crystal & symmetry & theory & estimated Eu²⁺ 5d–4f emission energy [eV] \\
\hline
AlCa2O3Cl & P4/nmm & an estimate of Eu²⁺'s light (r²SCAN+U ΔSCF and a learned potential's force constants, scaled to measurement) & 2.25 \\
CaO2 & I4/mmm & an estimate of Eu²⁺'s light (r²SCAN+U ΔSCF and a learned potential's force constants, scaled to measurement) & 1.58 \\